Simulation summary

Ti4NiP [P4/mcc, tetragonal] by PET-OMat-S (machine-learned potential) (remark: without LO-TO splitting) → maximum zone-center phonon frequency (no LO-TO splitting) 372 cm-1
2H-germanium, -0.5% [11-20] uniaxial strain by Tersoff (force field) (remark: without LO-TO splitting) → maximum zone-center phonon frequency (no LO-TO splitting) 333 cm-1 [lab value: unstrained Ge (4-layer polytype, P63/mmc): highest zone-centre phonon 299 cm⁻¹ (powder, Raman)]
MnFe4Co2 [Fmm2] by MACE-MPA-0 (machine-learned potential) (remark: without LO-TO splitting) → maximum zone-center phonon frequency (no LO-TO splitting) 268 cm-1
barium titanium sulfide [P3m1, trigonal] by MACE-MPA-0 (machine-learned potential) (remark: without LO-TO splitting) → maximum zone-center phonon frequency (no LO-TO splitting) 406 cm-1 [lab value: BaTiS3 (hexagonal room-temperature phase, P63cm): highest zone-centre phonon 385 cm⁻¹ (300 K, polarized Raman)]
InGa3O6 [R3], +2.4% uniaxial strain along [0001] by DFT (PBE) (remark: without LO-TO splitting) → maximum zone-center phonon frequency (no LO-TO splitting) 614 cm-1
NaInClBr [P4mm, tetragonal] by DFT (PBEsol) (remark: without LO-TO splitting) → maximum zone-center phonon frequency (no LO-TO splitting) 156 cm-1
Mn3Co2NiGe6 [Cmmm] by PET-OMat-S (machine-learned potential) (remark: without LO-TO splitting) → maximum zone-center phonon frequency (no LO-TO splitting) 358 cm-1
Mo2Nb3C2N3 [Amm2, orthorhombic] by SevenNet-0 (machine-learned potential) (remark: without LO-TO splitting) → maximum zone-center phonon frequency (no LO-TO splitting) 618 cm-1
Ta2I [C2/m, monoclinic] by DFT (PBEsol) (remark: without LO-TO splitting) → maximum zone-center phonon frequency (no LO-TO splitting) 181 cm-1
Ca6N2PSb [P4/mmm] by PET-OMat-S (machine-learned potential) (remark: without LO-TO splitting) → maximum zone-center phonon frequency (no LO-TO splitting) 472 cm-1
FeCoNi [P3m1, trigonal] by PET-OMat-S (machine-learned potential) (remark: without LO-TO splitting) → maximum zone-center phonon frequency (no LO-TO splitting) 269 cm-1
GaBP2 [P-6m2, hexagonal] by DFT-LDA (remark: without LO-TO splitting) → maximum zone-center phonon frequency (no LO-TO splitting) 634 cm-1